First-principles data

indium(III) phosphide (InP) in R-3m, #166 | GGA-PBEsol | VRH shear modulus G 31.40 GPa | polycrystalline Young's modulus (Hill) 80.21 GPa | elastic stiffness c11 104.7 GPa | elastic stiffness c12 38.66 GPa | elastic stiffness c13 28.60 GPa; vs experiment: InP (F-43m): shear modulus = 34.3 GPa (isotropic average of measured elastic constants), Young's modulus = 86 GPa
rock-salt strontia | r²SCAN+D3(BJ) | VRH shear modulus G 61.49 GPa | polycrystalline Young's modulus (Hill) 152.1 GPa | elastic stiffness c11 194.2 GPa | elastic stiffness c12 47.56 GPa | elastic stiffness c44 54.65 GPa; vs experiment: shear modulus = 58.7 GPa, Young's modulus = 146.9 GPa (240 K, Hill average of single-crystal elastic constants), C11 = 170 GPa (298 K), C12 = 45 GPa (NaCl type, single crystal, 298 K), C44 = 59.5 GPa (single crystal, 200 K)
galena (lead sulphide) | MS2 | VRH shear modulus G 32.02 GPa | polycrystalline Young's modulus (Hill) 81.43 GPa | elastic stiffness c11 144.7 GPa | elastic stiffness c12 16.77 GPa | elastic stiffness c44 19.36 GPa | isotropic Poisson ratio (VRH) 0.272; vs experiment: shear modulus = 27.9 GPa (isotropic average of measured elastic constants), Young's modulus = 84 GPa (cubic, 293 K, polycrystal average from single-crystal data), C11 = 124 GPa, C12 = 29.8 GPa (galena, single crystal, 298 K), C44 = 24.8 GPa (galena, single crystal, 298 K), Poisson's ratio = 0.28 (rock salt, ultrasonic sound velocity)
ordered Na0.5Li0.5TaO3 in Cmmm, #65 | MACE-MPA-0 (machine-learned potential) | VRH shear modulus G 104.0 GPa | polycrystalline Young's modulus (Hill) 251.4 GPa | isotropic Poisson ratio (VRH) 0.209 | longitudinal wave speed c_L in a polycrystal 6.463 km/s | transverse acoustic velocity v_T in polycrystalline form 3.919 km/s | θ_D from the mean sound velocity 563.7 K
In2Al3P2As3 in R3m | MACE-MPA-0 (machine-learned potential) | VRH shear modulus G 30.11 GPa | polycrystalline Young's modulus (Hill) 79.35 GPa | elastic stiffness c11 122.8 GPa | elastic stiffness c12 52.94 GPa | elastic stiffness c13 41.86 GPa | elastic stiffness c33 133.4 GPa
Cd2HgS2Se in Imm2, #44 | Stillinger-Weber (force field) | VRH shear modulus G 32.00 GPa | polycrystalline Young's modulus (Hill) 81.35 GPa | isotropic Poisson ratio (VRH) 0.271 | longitudinal wave speed c_L in a polycrystal 4.093 km/s | transverse acoustic velocity v_T in polycrystalline form 2.294 km/s | θ_D from the mean sound velocity 257.0 K
Nb3W3Al2 in Pmm2, #25 | PET-MAD-S 1.6 (machine-learned potential) | VRH shear modulus G 103.1 GPa | polycrystalline Young's modulus (Hill) 258.2 GPa | isotropic Poisson ratio (VRH) 0.253 | longitudinal wave speed c_L in a polycrystal 5.258 km/s | transverse acoustic velocity v_T in polycrystalline form 3.025 km/s | θ_D from the mean sound velocity 394.5 K
Li2BiSbO6 in R3, #146 | PET-MAD-S 1.6+D3(BJ) (machine-learned potential) | VRH shear modulus G 88.35 GPa | polycrystalline Young's modulus (Hill) 216.1 GPa | elastic stiffness c11 236.2 GPa | elastic stiffness c12 57.46 GPa | elastic stiffness c13 86.53 GPa | elastic stiffness c33 239.3 GPa
ZnGe2SnO5 in P3m1 | r²SCAN+rVV10 | VRH shear modulus G 16.98 GPa | polycrystalline Young's modulus (Hill) 46.26 GPa | elastic stiffness c11 192.1 GPa | elastic stiffness c12 125.8 GPa | elastic stiffness c13 18.42 GPa | elastic stiffness c33 30.78 GPa
fluorite-type stannic oxide, on the lattice of ZrO2 | vdW-DF-cx | VRH shear modulus G 62.78 GPa | polycrystalline Young's modulus (Hill) 172.4 GPa | elastic stiffness c11 519.5 GPa | elastic stiffness c12 79.01 GPa | elastic stiffness c44 17.16 GPa; vs experiment: unstrained SnO2 (P42/mnm): shear modulus = 101.8 GPa (single crystal, average of measured elastic constants), Young's modulus = 230 GPa (typical, dense ceramic)
CTiO4 in I41/amd, #141 | MACE-MPA-0 (machine-learned potential) | VRH shear modulus G 106.1 GPa | polycrystalline Young's modulus (Hill) 267.7 GPa
InAlAsBi in Pmm2, #25 | PBE+D3 | VRH shear modulus G 22.85 GPa | polycrystalline Young's modulus (Hill) 58.99 GPa | isotropic Poisson ratio (VRH) 0.291 | longitudinal wave speed c_L in a polycrystal 3.667 km/s | transverse acoustic velocity v_T in polycrystalline form 1.992 km/s | θ_D from the mean sound velocity 211.4 K
B2 cesium fluoride | GGA-PBEsol | VRH shear modulus G 11.10 GPa | polycrystalline Young's modulus (Hill) 29.82 GPa | energy relative to the rock-salt phase 82.93 meV per atom | isotropic Poisson ratio (VRH) 0.343; vs experiment: CsF (NaCl structure, Fm-3m): shear modulus = 9.61 GPa (polycrystal, 298 K, Voigt-Reuss-Hill average of single-crystal constants, from single-crystal elastic constants), Young's modulus = 25.41 GPa (polycrystal, 298 K, Voigt-Reuss-Hill average of single-crystal constants, from single-crystal elastic constants), Poisson's ratio = 0.323 (polycrystal, 298 K, Voigt-Reuss-Hill average of single-crystal constants, from single-crystal elastic constants)
wurtzite aluminum antimonide | GGA-PBE | VRH shear modulus G 28.18 GPa | polycrystalline Young's modulus (Hill) 71.04 GPa | elastic stiffness c11 90.90 GPa | elastic stiffness c12 33.13 GPa | elastic stiffness c13 23.16 GPa; vs experiment: AlSb (F-43m): shear modulus = 32.5 GPa (isotropic average); AlSb (zincblende, F-43m): Young's modulus = 79.4 GPa (isotropic polycrystal average)
rubidium hexachloroplumbate (Rb2PbCl6) in Fm-3m, #225 | PBEsol+D3(BJ) | VRH shear modulus G 9.55 GPa | polycrystalline Young's modulus (Hill) 24.61 GPa | elastic stiffness c11 27.71 GPa | elastic stiffness c12 15.31 GPa | elastic stiffness c44 12.75 GPa
CGeSi10 in Cm, #8 | MACE-MPA-0 (machine-learned potential) | VRH shear modulus G 43.51 GPa | polycrystalline Young's modulus (Hill) 109.8 GPa | isotropic Poisson ratio (VRH) 0.262 | calculated Vickers hardness (empirical relation) 6.570 GPa | longitudinal wave speed c_L in a polycrystal 7.096 km/s | transverse acoustic velocity v_T in polycrystalline form 4.029 km/s
greenockite (cadmium(II) sulfide) | GGA-PBEsol | VRH shear modulus G 17.32 GPa | polycrystalline Young's modulus (Hill) 47.51 GPa | elastic stiffness c11 86.01 GPa | elastic stiffness c12 52.70 GPa | elastic stiffness c13 45.39 GPa; vs experiment: shear modulus = 15 GPa (hexagonal, polycrystal, 293 K), Young's modulus = 45 GPa, C11 = 90.7 GPa, C12 = 54 GPa (greenockite, single crystal, 298 K), C13 = 45.67 GPa (hexagonal, single crystal, 298 K)
HfWN2 in P3m1, #156 | PET-OMat-S (machine-learned potential) | VRH shear modulus G 35.09 GPa | polycrystalline Young's modulus (Hill) 99.64 GPa | elastic stiffness c11 228.6 GPa | elastic stiffness c12 159.1 GPa | elastic stiffness c13 199.8 GPa | elastic stiffness c33 416.3 GPa
CsNaPb2Br6 in P4/mmm | PET-OMat-S+D3(BJ) (machine-learned potential) | VRH shear modulus G 8.54 GPa | polycrystalline Young's modulus (Hill) 22.32 GPa | elastic stiffness c11 45.72 GPa | elastic stiffness c12 7.18 GPa | elastic stiffness c13 5.50 GPa | elastic stiffness c33 44.71 GPa
ordered Zr1.5Ti1.5InC in Pmmm, #47 | SevenNet-l3i5 (machine-learned potential) | VRH shear modulus G 55.74 GPa | polycrystalline Young's modulus (Hill) 147.5 GPa | ΔE vs. P-4m2 order -26.97 meV per atom
ScPdSb in F-43m, #216, on the lattice of ScNiSb | r²SCAN | VRH shear modulus G 67.35 GPa | polycrystalline Young's modulus (Hill) 180.6 GPa | elastic stiffness c11 263.4 GPa | elastic stiffness c12 151.8 GPa | elastic stiffness c44 76.33 GPa
ordered RuGe0.25Si0.75 in R3, #146 | GGA-PBE | VRH shear modulus G 95.22 GPa | polycrystalline Young's modulus (Hill) 246.1 GPa | elastic stiffness c11 345.3 GPa | elastic stiffness c12 136.0 GPa | elastic stiffness c13 112.8 GPa
GeC3O8 in C2, #5 | MACE-MPA-0+D3(BJ) (machine-learned potential) | VRH shear modulus G 72.50 GPa | polycrystalline Young's modulus (Hill) 168.3 GPa | isotropic Poisson ratio (VRH) 0.161 | longitudinal wave speed c_L in a polycrystal 7.081 km/s | transverse acoustic velocity v_T in polycrystalline form 4.502 km/s | θ_D from the mean sound velocity 704.5 K
BaSnO2 in P4mm | r²SCAN | VRH shear modulus G 23.39 GPa | polycrystalline Young's modulus (Hill) 60.47 GPa | elastic stiffness c11 96.28 GPa | elastic stiffness c12 87.43 GPa | elastic stiffness c13 44.06 GPa
Mg3CdS3Se in Amm2 | PET-MAD-S 1.6 (machine-learned potential) | VRH shear modulus G 18.95 GPa | polycrystalline Young's modulus (Hill) 51.07 GPa | isotropic Poisson ratio (VRH) 0.348 | longitudinal wave speed c_L in a polycrystal 5.122 km/s | transverse acoustic velocity v_T in polycrystalline form 2.474 km/s | θ_D from the mean sound velocity 286.4 K
CdZn3S4 in P-43m | r²SCAN+D3(BJ) | VRH shear modulus G 28.72 GPa | polycrystalline Young's modulus (Hill) 76.54 GPa | elastic stiffness c11 99.13 GPa | elastic stiffness c12 64.56 GPa | elastic stiffness c44 40.37 GPa
FeCu in R-3m, #166 | PET-OMat-S (machine-learned potential) | VRH shear modulus G 42.07 GPa | polycrystalline Young's modulus (Hill) 113.2 GPa | elastic stiffness c11 185.5 GPa | elastic stiffness c12 116.7 GPa | elastic stiffness c13 56.03 GPa | elastic stiffness c33 274.8 GPa
ZrNbWC3 in P3m1, #156 | MACE-MPA-0 (machine-learned potential) | VRH shear modulus G 164.3 GPa | polycrystalline Young's modulus (Hill) 423.4 GPa | elastic stiffness c11 525.2 GPa | elastic stiffness c12 198.1 GPa | elastic stiffness c13 258.1 GPa | elastic stiffness c33 534.0 GPa
silver(I) chloride (AgCl) in P63mc, #186 | GFN1-xTB (tight binding) | VRH shear modulus G 5.42 GPa | polycrystalline Young's modulus (Hill) 15.57 GPa | elastic stiffness c11 47.47 GPa | elastic stiffness c12 37.76 GPa | elastic stiffness c13 36.58 GPa; vs experiment: AgCl (Fm-3m): shear modulus = 8.03 GPa (isotropic average of measured elastic constants), Young's modulus = 20 GPa
Cs2Pb2Br3I3 in Pmmm | SevenNet-0 (machine-learned potential) | VRH shear modulus G 6.03 GPa | polycrystalline Young's modulus (Hill) 16.38 GPa
wurtzite InSb in P63mc | GGA-PBE (remark: doubtful) | VRH shear modulus G 17.90 GPa | polycrystalline Young's modulus (Hill) 46.39 GPa | elastic stiffness c11 62.81 GPa | elastic stiffness c12 30.75 GPa | elastic stiffness c13 18.95 GPa | elastic stiffness c33 77.81 GPa; vs experiment: InSb (F-43m): shear modulus = 23 GPa (isotropic average); InSb (zincblende, F-43m): Young's modulus = 61.9 GPa (isotropic polycrystal average)
ScYN2 in P4/mmm, #123 | GGA-PBEsol | VRH shear modulus G 141.1 GPa | polycrystalline Young's modulus (Hill) 338.0 GPa | elastic stiffness c11 372.5 GPa | elastic stiffness c12 93.69 GPa | elastic stiffness c13 90.92 GPa | elastic stiffness c33 380.7 GPa